crystal & space group & case & theory & remark & result & measured \\
\hline
NiAs-type titanium monoarsenide & P6$_{3}$/mmc & (11$\bar{2}$0) surface plane, d$_{slab}$ = 7.2 Å & LDA & doubtful: it includes the strain energy of another functional's geometry & surface formation energy 1.64 J m-2 & - \\
ordered Ta$_{0.5}$Nb$_{0.5}$Al$_{3}$ & C2/m & neutral missing aluminum atom (next to 8 Al, 3 Nb and 1 Ta), vs. pure elements, 24 atoms/cell & r2SCAN & doubtful: it includes the strain energy of another functional's geometry & defect formation enthalpy ΔH$_{f}$ 3.00 eV & - \\
KSrNbPO$_{6}$ & F$\bar{4}$3m & neutral missing strontium atom, 40-site supercell & r2SCAN & - & N(E) within ~0.4 eV of E$_{F}$ 0.318 states/eV per atom & - \\
SrB$_{4}$S$_{7}$ & Pmn2$_{1}$ & potassium atom occupying a strontium lattice site, substitution level 1/4 & PBEsol & - & lattice constant a 13.09 angstrom; b lattice parameter 5.471 angstrom; lattice constant c 5.259 angstrom; avg. dopant–NN distance (12 neighbors) 3.271 angstrom; relative change in volume per atom 0.361 % & - \\
TaTe4 & P4/mcc & (110) surface, 9.4 Å film & PBEsol & - & work function φ 4.11 eV & - \\
SrCaSbI & P4/mmm & (110) surface plane, d$_{slab}$ = 13.2 Å & PBE+D4 & - & surface formation energy 0.37 J m-2 & - \\
CdZn$_{5}$S$_{3}$Se$_{3}$ & P3m1 & gallium atom occupying a zinc lattice site (site 5 of 5), dopant: Ga, 5% & PBEsol & doubtful: the moment doesn't fit the electron count, so bands are partly filled on this k-mesh & computed width of the largest electronic gap close to E$_{F}$ 0.472 eV; computed energy separation between the highest filled and lowest empty states 0.000 eV & - \\
tetragonal rutile tin(IV) oxide & - & (100) surface plane, d$_{slab}$ = 7.2 Å & PW91 & - & VBM depth below vacuum 8.03 eV & SnO2 (rutile, P42/mnm): ionisation energy = 8.5 eV \\
CdI2-type MgI2 & P-3m1 & neutral Mg vacancy, 27-atom cell & PBE+D3(BJ) & - & mean outward relaxation of the nearest neighbours around the defect 0.040 angstrom; largest host-atom relaxation distance 0.042 angstrom & - \\
ordered In$_{0.5}$Ga$_{0.5}$N & R3m & germanium atom occupying a gallium lattice site, substitution level 1/7 & r2SCAN & doubtful & computed width of the largest electronic gap close to E$_{F}$ 0.390 eV & In0.5Ga0.5N (alloy, wurtzite, P63mc): band gap = 1.75 eV (film, 295 K, optical absorption) \\
MnFePdNi & Ama2 & (100) surface, 8.6 Å film & PBE & - & net magnetization 2.00 μB/atom & - \\
hafnium(IV) silicate & Cmmm & silver atom occupying a silicon lattice site, substitution level 1/4 & PBEsol & doubtful: the moment doesn't fit the electron count, so bands are partly filled on this k-mesh & computed width of the largest electronic gap close to E$_{F}$ 1.876 eV; computed energy separation between the highest filled and lowest empty states 0.000 eV & undoped HfSiO4 (amorphous): band gap = 6.0 eV \\
NiAs-type AuSn & - & copper atom occupying a gold lattice site, dopant: Cu, 25% & r2SCAN & - & N(E) within ~0.4 eV of E$_{F}$ 0.331 states/eV per atom & - \\
InAl$_{2}$PAs$_{2}$ & Imm2 & (100) surface plane, d$_{slab}$ = 4.1 Å & rSCAN & - & CBM depth below vacuum 3.68 eV & - \\
ordered AlP$_{0.5}$Sb$_{0.5}$ & Cm & - & PBE+D3(BJ) & doubtful: it includes the strain energy of another functional's geometry & ΔH$_{f}$ -0.28 eV/atom & - \\
ordered Sn$_{0.5}$Si$_{0.25}$Ge$_{0.25}$O$_{2}$ & Imm2 & - & PBEsol & doubtful: the cell and its end members may not have kept one structure & energy of mixing ΔE$_{mix}$ (reference states: SnGeO$_{4}$ and SnSiO$_{4}$, both in space group I41md) 2.364 meV/atom & - \\
ordered Ga$_{0.5}$Al$_{0.5}$P & I$\bar{4}$2d & neutral gallium-on-aluminum antisite defect, vs. pure elements, 32 atoms/cell & SevenNet-0 (machine-learned potential) & - & defect formation enthalpy ΔH$_{f}$ 0.47 eV & - \\
2H-niobium(IV) sulfide & - & - & PBE+D3(BJ) & - & N(E) within ~0.2 eV of E$_{F}$ 0.865 states/eV per atom & - \\
ordered Cd$_{0.8}$Zn$_{0.2}$Te & Cm & bromine atom occupying a tellurium lattice site (site 5 of 5), substitution level 1/15 & MACE-MPA-0 (machine-learned potential) & - & substitution energy -0.09 eV & - \\
SiGeN$_{2}$O & P2$_{1}$ & (100) surface plane, d$_{slab}$ = 4.8 Å & r2SCAN & - & surface formation energy 1.79 J m-2 & - \\
YAgSe2 & P3m1 & - & PET-OMAD-S+D3(BJ) (machine-learned potential) & - & ΔH$_{f}$ -1.16 eV/atom & - \\
ordered Si$_{0.5}$Ge$_{0.5}$ & P1 & antimony atom occupying a germanium lattice site (site 6 of 6), substitution level 1/24 & r2SCAN & - & substitution energy 1.11 eV & - \\
ordered ZrSe$_{1.5}$S$_{0.5}$ & P2$_{1}$ & - & PET-MAD-S 1.6 (machine-learned potential) & - & K$_{0}$ 65 GPa & - \\
wurtzite zinc monosulfide & P6$_{3}$mc & (10$\bar{1}$0) surface plane, d$_{slab}$ = 13.3 Å & PBE & - & surface formation energy 0.38 J m-2 & - \\